| Formula | Space group | System | Method | Volume [Å³ per atom] | measured |
|---|---|---|---|---|---|
| 2H-AlN | - | +1.6% biaxial strain in the (11-20) plane | MEAM (force field) | 10.6 | unstrained AlN (P63mc): volume = 10.43 Å³/atom (diffraction) |
| ordered SrZr0.5Hf0.5O3 | P4/mmm | - | GGA-PBE | 14.4 | - |